Simulation summary

According to PBE+D3(BJ), Nb2Mo2S5Se3 in P3m1 (+2.4% biaxial strain in the (0001) plane) (remark: doubtful) has a density of states within about 0.4 eV of the Fermi level of 0.386 states/eV per atom.
Measurements on WPO5 (Pna21) find a volume of 13.67 Å³/atom (diffraction). According to SevenNet-l3i5 (machine-learned potential), WPO5 in Pnma has a volume of 14.8 Å³ per atom.
According to MACE-MPA-0 (machine-learned potential), ordered W0.75Mo0.25Si2 in C2/m, No. 12 (uniaxial strain ε = -0.75% along [010]) has an energy relative to the unstrained cell of 1.039 meV/atom and a uniaxial stress, positive in tension of -3.302 GPa.
According to revPBE, molybdenum vanadium nitride (MoVN2) in P4/mmm, No. 123 (at a pressure of 2.5 GPa) has a density of states within about 0.2 eV of the Fermi level of 0.756 states/eV per atom.
At the PBE level, strontium calcium lead oxide (SrCaPb2O6) in P4/mmm, No. 123 shows a formation energy of -1.52 eV per atom.
At the HSE06@PBE level, CdZnS2 in P3m1 shows a calculated band gap of 2.39 eV.
At the SevenNet-l3i5 (machine-learned potential) level, alpha-Li2O ((001) biaxial strain, ε = +1.2%) shows a lowest optical phonon at the zone centre (negative if imaginary) of 350.7 cm⁻¹.
Experimentally, LaZn (Pm-3m) has a formation enthalpy of -60 kJ/mol (give or take 0.053, at 298 K, by solution calorimetry in tin). At the revPBE level, the La-Zn compound LaZn in Pm-3m, No. 221 (remark: doubtful: it includes the strain energy of another functional's geometry) shows a formation energy of -0.24 eV per atom.
At the rev-vdW-DF2 level, Sn2AsBr in Pmn21 (remark: doubtful) shows a lattice constant c of 4.869 Å.
At the PBE level, magnesium scandium gallium oxide (Mg2ScGa3O8) in Cm, No. 8 shows a shortest distance from Ga to its first shell of neighbours of 1.888 Å and a longest distance from Ga to its first shell of neighbours of 2.126 Å.
At the r2SCAN level, potassium sodium manganese oxide (KNa2Mn2O4) in Cmcm, No. 63 shows a largest spin moment on one atom of 3.520 μB.
At the PBE level, Cd2Sn2AsP3 in P1, No. 1 (remark: doubtful: the gap is so narrow that the bands may be crossed or inverted) shows a calculated band gap of 0.04 eV.
Measurements on NiPS3 (C2/m) find an optical gap of 1.8 eV (roughly, the onset of absorption above weak d–d peaks, between 10 and 400 K, by spectroscopic ellipsometry, on a single crystal). According to SCAN, NiPS3 in C2/m, No. 12 ((001) biaxial strain, ε = +0.5%) has a calculated band gap of 1.60 eV.
According to PBEsol, ordered Sc0.5Al0.5N in P3m1, No. 156 has a lowest optical phonon at the zone centre (negative if imaginary) of 207.4 cm⁻¹ and a mean electronic relative permittivity of 5.936.
According to PET-OMat-S+D3(BJ) (machine-learned potential), ordered InSe0.5S0.5 in P-6m2, No. 187 has an elastic constant C44 of 10.47 GPa and a Poisson's ratio (Hill average) of 0.279.
At the LDA level, ordered Sn0.5Si0.5O2 in Cmmm, No. 65 shows a volume of 9.9 Å³ per atom.